PET-OMAD-S (machine-learned potential) run on D1a WNi4, -3% biaxial strain parallel to (110) finished: V/N = 11.0 Å³/atom [experiment: unstrained WNi4 (I4/m): volume 11.67 Å³/atom (diffraction)]
r2SCAN+rVV10 run on Rh2RuAl4 (#160), +2% biaxial strain parallel to (0001) finished: V/N = 14.7 Å³/atom